Computed values

hexagonal tungsten silicide (P6_222), +1% uniaxial strain along [0001]; vdW-DF3-opt1; volume: 13.6 Å³ per atom [experimental value: unstrained WSi2 (I4/mmm): volume = 13.48 Å³/atom (diffraction)]
ordered GaAs0.2Sb0.8 (I-4); LDA; energy of formation: -0.16 eV per atom
In4NAs3 (P3m1), +3% uniaxial strain along [0001], other dimensions held; v2-sregTM; theoretical band gap: 0.00 eV
Mn3AgAl4 (Pmmm); PET-OMat-S (machine-learned potential); lowest optical phonon at the zone centre (negative if imaginary): -81.16 cm⁻¹